[PBEsol] Ag2HgSiS2Se2 in C2: volume = 23 Å³ per atom
[LDA] orthorhombic germanium monosulfide (remark: doubtful: it relaxed to a cell whose proportions differ from the given one's by over 8%): volume = 19 Å³ per atom; vs measured: volume 20.48 Å³/atom (diffraction)
[SevenNet-l3i5 (machine-learned potential)] Au6Mn5 in Immm: volume = 18 Å³ per atom
[LDA] ZrS2 in Fd-3m: volume = 22 Å³ per atom
[rVV10] C7H7ClO4 in P-1: volume = 10 Å³ per atom; vs measured: volume 10.36 Å³/atom (120 K, diffraction)
[r2SCAN] Fe6Pd5Ni in Immm: volume = 13 Å³ per atom
[r2SCAN] Ca4AgTiN2 in Amm2: volume = 22 Å³ per atom
[rVV10] C28H12F4N4O2S2 in P-1: volume = 11 Å³ per atom; vs measured: volume 11.58 Å³/atom (298 K, diffraction)
[r2SCAN] PbSi5Ge6 in P3m1, pressurized to 1.5 GPa: volume = 22 Å³ per atom
[PET-OMat-S (machine-learned potential)] MnTaMoIr in F-43m: volume = 15 Å³ per atom
[r2SCAN] ZnHfSe3 in R-3, at 6 GPa: volume = 21 Å³ per atom
[PET-OMat-S+D3(BJ) (machine-learned potential)] Hg4Zn2S3Te3 in P3m1: volume = 28 Å³ per atom
[PBEsol] PuTl3 in Pm-3m: volume = 26 Å³ per atom
[PET-OMat-S (machine-learned potential)] Cr3Nb4N7 in R-3m, at 6 GPa: volume = 10 Å³ per atom
[HSE06] KAuPSe3 in C2/m: volume = 29 Å³ per atom
[PBEsol] CoFe3 in R-3m: volume = 11 Å³ per atom